DFT results

DFT-LDA run on indium nitride (10-10), slab thickness = 12.2 Å finished: ionization potential = 5.46 eV
HSE06+D3(BJ) run on LiCl [P63mc], (11-20) surface, 11.8 Å film finished: ionization potential = 8.60 eV
GGA-PBE run on Li2CuAlAs2 [R3m], (11-20) surface, 4.1 Å film finished: ionization potential = 3.77 eV
HSE06+D4 run on 15R-zinc sulfide (11-20), slab thickness = 3.8 Å finished: ionization potential = 6.83 eV [observed: ZnS (phase not stated): ionisation energy = 7.5 eV]
GGA-PBEsol run on tetragonal silicon disulfide (110) [I-42d, no. 122], slab thickness = 8.0 Å finished: ionization potential = 6.76 eV
GGA-PBE run on NaLaO2, (110) film, about 8 Å thick, with Dy for the outermost La finished: ionization potential = 2.87 eV
DFT-LDA run on 3R-molybdenum disulfide [R3m, no. 160], ultrathin sheet, 4-layer stack (remark: doubtful) finished: ionization potential = 5.54 eV [observed: MoS2 (2H monolayer, P63/mmc): ionisation energy = 6.02 eV (monolayer, UPS)]
GGA-PBE run on sodium yttrium sulfide (11-20) [R-3m, no. 166], slab thickness = 8.0 Å finished: ionization potential = 5.05 eV